## GeSi2 in I41/amd, -1% uniaxial strain along [100]
r2SCAN results
lattice constant c: 16.55 angstrom
crystal density: 3.436 g/cm3
average nearest-neighbour interatomic distance: 2.366 angstrom
smallest first-neighbour distance of silicon: 2.351 angstrom
longest Si–X distance (X = first-shell neighbor): 2.396 angstrom
average Poisson strain: 0.189 %

## hexagonal La₃CuSnSe₇ in P6₃, -1.5% uniaxial strain along [11-20]
r2SCAN results
lattice constant c: 6.454 angstrom
crystal density: 5.990 g/cm3
average nearest-neighbour interatomic distance: 2.580 angstrom
smallest first-neighbour distance of tin: 2.501 angstrom
longest Sn–X distance (X = first-shell neighbor): 2.543 angstrom
average Poisson strain: 0.566 %
experiment: unstrained La3CuSnSe7 (hexagonal, P63): a = 10.721, c = 6.277 Å, density = 6.1208 g/cm³ (calculated from X-ray cell)

## delafossite AgGaO₂ in R3̄m, +3% uniaxial strain along [1-100]
PBEsol results
lattice constant c: 18.48 angstrom
crystal density: 7.164 g/cm3
average nearest-neighbour interatomic distance: 2.015 angstrom
smallest first-neighbour distance of gallium: 1.992 angstrom
longest Ga–X distance (X = first-shell neighbor): 2.039 angstrom
average Poisson strain: -0.634 %
experiment: unstrained AgGaO2 (3-layer polytype, R-3m): a = 2.989, c = 18.534 Å (powder)

## beta-Si₃N₄ in P6₃/m, -2.25% uniaxial strain along [11-20]
r2SCAN results
lattice constant c: 2.914 angstrom
crystal density: 3.234 g/cm3
average nearest-neighbour interatomic distance: 1.723 angstrom
smallest first-neighbour distance of nitrogen: 1.718 angstrom
longest N–X distance (X = first-shell neighbor): 1.739 angstrom
average Poisson strain: 0.615 %
experiment: unstrained Si3N4 (β, P63/m): a = 7.608, c = 2.91 Å, density = 3.2 g/cm³ (whisker)

## orthorhombic CuC₂N₃ in Cmcm, -2% biaxial strain in the (001) plane
HSE06+D3 results
remark: doubtful: two programs disagree under rVV10
lattice constant c: 15.71 angstrom
experiment: CuC2N3 (Cmcm): a = 3.563, b = 6.111, c = 15.259 Å (293 K, powder X-ray diffraction, on the paper's own axes)

## orthorhombic Nb₂O₅ in Pmmn
r2SCAN+D3(BJ) results
remark: doubtful
lattice constant c: 3.964 angstrom

## trigonal ordered AlAs₀.₅Sb₀.₅ in P3m1, -3.6% biaxial strain in the (10-10) plane
PBEsol results
lattice constant c: 6.641 angstrom
crystal density: 4.190 g/cm3
average nearest-neighbour interatomic distance: 2.476 angstrom
smallest first-neighbour distance of antimony: 2.579 angstrom
longest Sb–X distance (X = first-shell neighbor): 2.611 angstrom
strain perpendicular to the (101̄0) plane: 2.728 %

## rhombohedral AgAl₄ in R3̄m, +2% uniaxial strain along [11-20]
r2SCAN results
lattice constant c: 33.76 angstrom
crystal density: 4.382 g/cm3
average nearest-neighbour interatomic distance: 2.793 angstrom
smallest first-neighbour distance of silver: 2.798 angstrom
longest Ag–X distance (X = first-shell neighbor): 2.931 angstrom
average Poisson strain: -0.493 %

## trigonal GaAl₂As₃ in P3m1, +1% biaxial strain in the (10-10) plane
r2SCAN results
lattice constant c: 9.922 angstrom
crystal density: 4.165 g/cm3
average nearest-neighbour interatomic distance: 2.460 angstrom
smallest first-neighbour distance of arsenic: 2.458 angstrom
longest As–X distance (X = first-shell neighbor): 2.478 angstrom
strain perpendicular to the (101̄0) plane: -0.588 %

## stannite Cu₂CdSnSe₄ in I4̄2m, -3.6% biaxial strain in the (100) plane
r2SCAN results
lattice constant c: 11.06 angstrom
crystal density: 5.857 g/cm3
average nearest-neighbour interatomic distance: 2.452 angstrom
smallest first-neighbour distance of selenium: 2.401 angstrom
longest Se–X distance (X = first-shell neighbor): 2.645 angstrom
strain perpendicular to the (100) plane: 4.702 %
experiment: unstrained Cu2CdSnSe4 (stannite, I-42m): a = 5.814, c = 11.47 Å (300 K); unstrained Cu2CdSnSe4 (tetragonal, I-42m): density = 5.77 g/cm³

## trigonal Zn₂Hg₂SeTe₃ in P3m1, -2.4% biaxial strain in the (10-10) plane
r2SCAN results
lattice constant c: 14.20 angstrom
crystal density: 6.926 g/cm3
average nearest-neighbour interatomic distance: 2.633 angstrom
smallest first-neighbour distance of zinc: 2.616 angstrom
longest Zn–X distance (X = first-shell neighbor): 2.687 angstrom
strain perpendicular to the (101̄0) plane: 2.390 %

## tetragonal K₂SrSnTe₄ in I4̄2m, +1.5% uniaxial strain along [100]
r2SCAN results
lattice constant c: 8.051 angstrom
crystal density: 4.393 g/cm3
average nearest-neighbour interatomic distance: 3.041 angstrom
smallest first-neighbour distance of potassium: 3.539 angstrom
longest K–X distance (X = first-shell neighbor): 4.356 angstrom
average Poisson strain: -0.219 %

## hexagonal RbIn₂TlSe₄ in P6̄m2, -1% biaxial strain in the (10-10) plane
r2SCAN results
lattice constant c: 15.47 angstrom
crystal density: 6.263 g/cm3
average nearest-neighbour interatomic distance: 2.915 angstrom
smallest first-neighbour distance of selenium: 2.774 angstrom
longest Se–X distance (X = first-shell neighbor): 2.812 angstrom
strain perpendicular to the (101̄0) plane: 0.853 %

## tetragonal Al₂Se₅ in I4/m, +2% uniaxial strain along [100]
r2SCAN results
lattice constant c: 6.379 angstrom
crystal density: 4.129 g/cm3
average nearest-neighbour interatomic distance: 2.452 angstrom
smallest first-neighbour distance of selenium: 2.415 angstrom
longest Se–X distance (X = first-shell neighbor): 2.688 angstrom
average Poisson strain: 0.082 %

## D022 VAl3 in I4/mmm, +0.8% uniaxial strain along [100]
r2SCAN results
lattice constant c: 8.234 angstrom
crystal density: 3.776 g/cm3
average nearest-neighbour interatomic distance: 2.654 angstrom
smallest first-neighbour distance of aluminum: 2.654 angstrom
longest Al–X distance (X = first-shell neighbor): 2.796 angstrom
average Poisson strain: -0.193 %
experiment: unstrained VAl3 (I4/mmm): a = 3.78, c = 8.321 Å (diffraction)

## tetragonal PdAuAgIn in I4̄m2, -3.6% biaxial strain in the (100) plane
r2SCAN results
lattice constant c: 7.515 angstrom
crystal density: 12.82 g/cm3
average nearest-neighbour interatomic distance: 2.759 angstrom
smallest first-neighbour distance of gold: 2.771 angstrom
longest Au–X distance (X = first-shell neighbor): 3.018 angstrom
strain perpendicular to the (100) plane: 5.432 %

## CdZn2In2O6 in R3m, +1.5% biaxial strain in the (11-20) plane
HSE06 results
lattice constant c: 43.82 angstrom
crystal density: 6.287 g/cm3
average nearest-neighbour interatomic distance: 2.051 angstrom
smallest first-neighbour distance of oxygen: 1.959 angstrom
longest O–X distance (X = first-shell neighbor): 2.209 angstrom
strain perpendicular to the (112̄0) plane: -1.537 %

## tetragonal ordered Sn₀.₁₂₅Ge₀.₈₇₅ in I4̄2m
PBEsol results
remark: doubtful: the k-mesh, or the interpolation on it, may be too coarse
lattice constant c: 5.796 angstrom

## rhombohedral CsOsF₆ in R3̄, -3% uniaxial strain along [1-100]
HSE06 results
lattice constant c: 8.304 angstrom
crystal density: 4.715 g/cm3
average nearest-neighbour interatomic distance: 2.032 angstrom
average Poisson strain: 0.394 %
experiment: unstrained CsOsF6 (R-3): c = 8.12 Å (powder XRD)

## tetragonal CoPt₄Ni in P4/mmm, +0.75% uniaxial strain along [100]
PBEsol results
lattice constant c: 11.17 angstrom
crystal density: 18.18 g/cm3
average nearest-neighbour interatomic distance: 2.599 angstrom
smallest first-neighbour distance of cobalt: 2.605 angstrom
longest Co–X distance (X = first-shell neighbor): 2.720 angstrom
average Poisson strain: -0.229 %

## Hg3ZnSTe3 in R3m, +2.4% biaxial strain in the (11-20) plane
r2SCAN results
lattice constant c: 11.14 angstrom
crystal density: 7.035 g/cm3
average nearest-neighbour interatomic distance: 2.610 angstrom
smallest first-neighbour distance of sulfur: 2.343 angstrom
longest S–X distance (X = first-shell neighbor): 2.750 angstrom
strain perpendicular to the (112̄0) plane: -2.155 %

## rhombohedral HgGaSe₂ in R3̄m
r2SCAN results
remark: doubtful
lattice constant c: 20.28 angstrom

## 4Hb-TaS₂, -0.75% biaxial strain in the (11-20) plane
r2SCAN+D3(BJ) results
lattice constant c: 23.59 angstrom
crystal density: 7.173 g/cm3
average nearest-neighbour interatomic distance: 2.458 angstrom
smallest first-neighbour distance of sulfur: 2.454 angstrom
longest S–X distance (X = first-shell neighbor): 2.468 angstrom
strain perpendicular to the (112̄0) plane: 0.254 %
experiment: unstrained TaS2 (4Hb, P63/mmc): a = 3.332, c = 23.62 Å; unstrained TaS2 (hexagonal, P63/mmc): density = 6.86 g/cm³

## trigonal Ca₃N₂ in P3̄m1, +1.2% biaxial strain in the (10-10) plane
HSE06 results
lattice constant c: 6.710 angstrom
crystal density: 2.831 g/cm3
average nearest-neighbour interatomic distance: 2.395 angstrom
smallest first-neighbour distance of calcium: 2.327 angstrom
longest Ca–X distance (X = first-shell neighbor): 2.776 angstrom
strain perpendicular to the (101̄0) plane: -1.384 %
experiment: unstrained Ca3N2 (γ, orthorhombic): density = 2.73 g/cm³ (theoretical (X-ray) density)

## wurtzite GaN in P6₃mc, +2% biaxial strain in the (10-10) plane
r2SCAN results
lattice constant c: 5.287 angstrom
crystal density: 5.947 g/cm3
average nearest-neighbour interatomic distance: 1.953 angstrom
smallest first-neighbour distance of gallium: 1.953 angstrom
longest Ga–X distance (X = first-shell neighbor): 1.981 angstrom
strain perpendicular to the (101̄0) plane: -1.192 %
experiment: GaN (wurtzite, P63mc): c = 5.185 Å (relaxed, strain-free); unstrained GaN (hexagonal, P63mc): density = 6.07 g/cm³

## InHBr in Immm
PBEsol results
remark: doubtful
lattice constant c: 15.34 angstrom

## 10H-SiC in P3m1, +1% biaxial strain in the (10-10) plane
r2SCAN results
lattice constant c: 25.43 angstrom
crystal density: 3.168 g/cm3
average nearest-neighbour interatomic distance: 1.888 angstrom
smallest first-neighbour distance of silicon: 1.887 angstrom
longest Si–X distance (X = first-shell neighbor): 1.911 angstrom
strain perpendicular to the (101̄0) plane: -0.297 %
experiment: unstrained SiC (α (6H), P63mc): density = 3.2 g/cm³; unstrained SiC (α-SiC X, hexagonal, P3m1): a = 3.079, c = 25.184 Å

## chalcopyrite CdSiAs₂, -1% biaxial strain in the (100) plane
HSE06 results
lattice constant c: 10.85 angstrom
crystal density: 5.077 g/cm3
average nearest-neighbour interatomic distance: 2.428 angstrom
smallest first-neighbour distance of cadmium: 2.643 angstrom
longest Cd–X distance (X = first-shell neighbor): 2.645 angstrom
strain perpendicular to the (100) plane: 0.968 %
experiment: unstrained CdSiAs2 (chalcopyrite, I-42d): a = 5.884, c = 10.882 Å (298 K), density = 5.117 g/cm³ (X-ray)

## orthorhombic CaCuGa₃ in F222
r2SCAN results
remark: doubtful: two programs disagree under PBEsol
lattice constant c: 10.73 angstrom

## SrPt5 in P6/mmm, -2.4% biaxial strain in the (10-10) plane
r2SCAN results
lattice constant c: 4.254 angstrom
crystal density: 16.10 g/cm3
average nearest-neighbour interatomic distance: 2.721 angstrom
smallest first-neighbour distance of strontium: 3.106 angstrom
longest Sr–X distance (X = first-shell neighbor): 3.488 angstrom
strain perpendicular to the (101̄0) plane: 2.715 %
experiment: unstrained SrPt5 (Cu5Ca type, P6/mmm): density = 16.14 g/cm³; unstrained SrPt5 (P6/mmm): a = 5.397, c = 4.364 Å (diffraction)

## monoclinic Cs₂WO₂S₂ in C2/c, -2.25% biaxial strain in the (001) plane
r2SCAN results
remark: doubtful: two programs disagree under PBEsol
lattice constant c: 10.13 angstrom

## orthorhombic BaCaPd₂Al₄ in Amm2
r2SCAN results
remark: doubtful: two programs disagree under PBEsol
lattice constant c: 11.37 angstrom